Q: What does GGA-PBEsol give for intermetallic BaAu2 [P6/mmm, No. 191] (biaxial ε∥ = -0.5%, (10-10) plane)?
A: The intrinsic resistivity at 300 K is 19.0 μΩ cm.

Q: What does r²SCAN give for intermetallic LaCu2 [P6/mmm, No. 191]?
A: The intrinsic resistivity at 300 K is 19.5 μΩ cm.

Task: estimate the r²SCAN result for niobium phosphide [P-6m2, No. 187] (remark: doubtful).
Answer: intrinsic resistivity at 300 K 23.3 μΩ cm
When NbP (I41md) is measured, the resistivity is 73 μΩ cm (300 K).

Task: estimate the GGA-PBEsol result for intermetallic Pt3Cu [P-6m2, No. 187] (fixed Ru3Cu cell).
Answer: intrinsic resistivity at 300 K 9.0 μΩ cm

Task: estimate the GGA-PBEsol result for NiAs-type ScTe [P63/mmc] (-2.4% uniaxial strain along [0001]).
Answer: intrinsic resistivity at 300 K 45.9 μΩ cm

Q: What does r²SCAN give for platinum [Fm-3m, No. 225]?
A: The intrinsic resistivity at 300 K is 10.5 μΩ cm.
When it is measured, the resistivity is 10.6 μΩ cm (face-centered cubic).

Task: estimate the r²SCAN result for 3R-calcium disilicide [R-3m, No. 166] (under 2 GPa) (remark: doubtful).
Answer: intrinsic resistivity at 300 K 40.6 μΩ cm
In the lab, CaSi2 (3-layer polytype, R-3m) at ambient pressure shows a resistivity of 33.2 μΩ cm (polycrystal, 273 K).

Q: What does GGA-PBEsol give for AuGa2 [Fm-3m] (+1.5% uniaxial strain along [001])?
A: The intrinsic resistivity at 300 K is 9.6 μΩ cm.
Measurements on unstrained AuGa2 (Fm-3m) find a resistivity of 13 μΩ cm (295 K, quoted from Jan et al.).

Q: What does GGA-PBEsol give for hafnium scandium nitride (HfScN2) [P4/nmm, No. 129] (SL with (m, n) = (2, 2))?
A: The intrinsic resistivity at 300 K is 11.2 μΩ cm.

Q: What does r²SCAN give for B1 scandium monosulfide (biaxial ε∥ = +1%, (111) plane)?
A: The intrinsic resistivity at 300 K is 38.3 μΩ cm.
Experimentally, unstrained ScS (Fm-3m) has a resistivity of 20 μΩ cm (300 K).

Q: What does GGA-PBEsol give for Nb2AlC MAX phase [P63/mmc] (+2.4% uniaxial strain along [0001])?
A: The intrinsic resistivity at 300 K is 15.9 μΩ cm.
As measured, unstrained Nb2AlC (P63/mmc) has a resistivity of 29 μΩ cm (300 K).

Q: What does r²SCAN give for intermetallic TiAu [P4/nmm, No. 129] (fixed TiCu cell)?
A: The intrinsic resistivity at 300 K is 9.3 μΩ cm.

Task: estimate the r²SCAN result for fluorite-type cobalt disilicide.
Answer: intrinsic resistivity at 300 K 8.9 μΩ cm
Experiment gives it a resistivity of 15 μΩ cm (single crystal, 298 K, high residual resistivity from defects).

Task: estimate the r²SCAN result for WC-type molybdenum phosphide.
Answer: intrinsic resistivity at 300 K 11.1 μΩ cm

Q: What does GGA-PBEsol give for titanium vanadium germanide (TiVGe2) [P4/mmm, No. 123] (remark: doubtful)?
A: The intrinsic resistivity at 300 K is 106.0 μΩ cm.

Q: What does GGA-PBEsol give for ZrHfBSi [P4/mmm, No. 123]?
A: The intrinsic resistivity at 300 K is 11.5 μΩ cm.

Task: estimate the GGA-PBEsol result for fcc lithium metal (biaxial ε∥ = +3.6%, (110) plane).
Answer: intrinsic resistivity at 300 K 9.1 μΩ cm
As measured, unstrained Li (bcc, Im-3m) has a resistivity of 9.26 μΩ cm.

Task: estimate the GGA-PBEsol result for NbTaMo2 [Cmmm].
Answer: intrinsic resistivity at 300 K 5.5 μΩ cm

Task: estimate the r²SCAN result for AuCu3-type YIn3 [Pm-3m] (+1% biaxial strain in the (001) plane).
Answer: intrinsic resistivity at 300 K 13.8 μΩ cm
Experiment gives unstrained YIn3 (Pm-3m) a resistivity of 8 μΩ cm (single crystal, 295 K, four-wire resistance).

Task: estimate the GGA-PBEsol result for face-centered tetragonal indium.
Answer: intrinsic resistivity at 300 K 7.6 μΩ cm
When it is measured, the resistivity is 8.37 μΩ cm (body-centred tetragonal, 293 K).

Q: What does r²SCAN give for fcc calcium [Fm-3m, No. 225] (biaxial ε∥ = -3%, (001) plane)?
A: The intrinsic resistivity at 300 K is 6.8 μΩ cm.
When unstrained Ca (Fm-3m) is measured, the resistivity is 3.36 μΩ cm (electrical conductivity).

Task: estimate the GGA-PBEsol result for fluorite-type Sn2Pt (+3% uniaxial strain parallel to [111]).
Answer: intrinsic resistivity at 300 K 12.7 μΩ cm

Task: estimate the GGA-PBEsol result for AlB2-type scandium diboride [P6/mmm, No. 191] (+4.5% [11-20]/[0001] shear strain).
Answer: intrinsic resistivity at 300 K 8.0 μΩ cm
As measured, unstrained ScB2 (P6/mmm) has a resistivity of 15 μΩ cm (295 K).

Task: estimate the GGA-PBEsol result for MgCu2-type Al2Sr [Fd-3m, No. 227].
Answer: intrinsic resistivity at 300 K 17.6 μΩ cm

Task: estimate the GGA-PBEsol result for hexagonal tantalum diboride.
Answer: intrinsic resistivity at 300 K 9.5 μΩ cm
In the lab, TaB2 (P6/mmm) shows a resistivity of 32.5 μΩ cm (300 K).

Q: What does r²SCAN give for breithauptite (NiSb) [P63/mmc]?
A: The intrinsic resistivity at 300 K is 8.4 μΩ cm.

Q: What does GGA-PBEsol give for intermetallic Ta2WRu [P4/mmm, No. 123]?
A: The intrinsic resistivity at 300 K is 12.8 μΩ cm.

Q: What does r²SCAN give for hcp yttrium?
A: The intrinsic resistivity at 300 K is 60.2 μΩ cm.
When Y (P63/mmc) is measured, the resistivity is 57 μΩ cm (298 K).

Q: What does r²SCAN give for intermetallic W3Ni [Pm-3m, No. 221]?
A: The intrinsic resistivity at 300 K is 15.1 μΩ cm.

Task: estimate the GGA-PBEsol result for body-centered cubic potassium.
Answer: intrinsic resistivity at 300 K 5.9 μΩ cm
As measured, it has a resistivity of 7.19 μΩ cm (electrical conductivity).

Q: What does GGA-PBEsol give for rock-salt LaTe [Fm-3m] (at 1.5 GPa)?
A: The intrinsic resistivity at 300 K is 22.3 μΩ cm.
In the lab, LaTe (NaCl type, Fm-3m) at ambient pressure shows a resistivity of 50 μΩ cm.

Task: estimate the GGA-PBEsol result for hcp magnesium [P63/mmc, No. 194] (biaxial ε∥ = -3%, (0001) plane).
Answer: intrinsic resistivity at 300 K 3.6 μΩ cm
In experiments on unstrained Mg (hexagonal, P63/mmc), the resistivity is 4.45 μΩ cm (298 K).